Computed values

With r2SCAN+D3(BJ)-ATM, we obtain for monoclinic Sn₃Si₅GeC₃ (Cm) (+1.5% biaxial strain in the (001) plane) a strain-induced change in total energy of 6.289 meV per atom and an avg. in-plane stress (+ = tension) of 3.609 GPa.
Calculations on trigonal indium gallium aluminum antimonide (In₃Ga₂AlSb₆) (P3m1) with DFT-HSE06 yield a computed band gap of 0.3 eV.
With PET-MAD-S 1.6+D3(BJ) (machine-learned potential), we obtain for tetragonal Rb₂CdF₂Cl₂ (I4/mmm) (at 4.5 GPa) a mean atomic volume of 21 Å³/atom.
With DFT-PBEsol, we obtain for rhombohedral Mg₂Zn₅STe₆ (R3m) an orientationally averaged effective hole mass (harmonic average) of 0.283 m₀.
Calculations on rhombohedral yttrium scandium aluminum oxide (YSc₂AlO₆) (R3) with DFT-PBEsol (remark: doubtful) yield an electron effective mass m* of 1.97 m₀.
With PBEsol+D3(BJ), we obtain for monoclinic Sr₂Bi₂O₂S₃ (C2/m) an orientationally averaged effective hole mass (harmonic average) of 0.589 m₀.
With HSE03, we obtain for Ag2GeS3 (Cc) (+1% biaxial strain in the (010) plane, other dimensions held) a computed direct band gap of 1.354 eV. As measured, unstrained Ag2GeS3 (Cmc21) has a smallest direct gap of 2.13 eV (powder, UV-vis diffuse reflectance).
With DFT-HSE06, we obtain for tetragonal potassium sodium cadmium arsenide (KNaCd₂As₂) (P4mm) a computed band gap of 0.5 eV.
Calculations on rhombohedral Mg₂SnGeO₆ (R3) with DFT-r2SCAN yield a mean atomic volume of 10 Å³/atom.
Calculations on rhombohedral Ba₂CaZn₃O₃S₃ (R3) with MACE-MPA-0 (machine-learned potential) yield a polycrystalline transverse sound velocity of 2.272 km s⁻¹ and an elastic-constant Debye temperature T_D of 276.6 K.
With PET-MAD-S 1.6 (machine-learned potential), we obtain for rhombohedral cesium scandium indium bromide (Cs₂ScInBr₆) (R-3) (remark: without LO-TO splitting) a highest Γ-point phonon frequency of 224 cm-1.
With DFT-HSE06, we obtain for hcp cadmium (at 6 GPa) (remark: doubtful: the k-mesh, or the interpolation on it, may be too coarse; without LO-TO splitting) a highest Γ-point phonon frequency of 155 cm-1.
With DFT-HSE06, we obtain for tetragonal Ga₅P₄Sb (I-4m2) a computed band gap of 1.5 eV.
With BEEF-vdW, we obtain for rhombohedral SnGeSeTe (R3m) an elastic-constant Debye temperature T_D of 184.3 K.
Calculations on In4N2PSb (P3m1) (-1% biaxial strain in the (0001) plane) with GAM (remark: doubtful) yield a strain-induced change in total energy of 1.360 meV per atom.
With DFT-PBEsol, we obtain for orthorhombic Sr-Ca-Rh-Sn compound SrCaRh₄Sn₄ (Cmmm) an aggregate compressional wave velocity V_P of 4.235 km s⁻¹, a polycrystalline transverse sound velocity of 2.168 km s⁻¹ and an elastic-constant Debye temperature T_D of 259.4 K.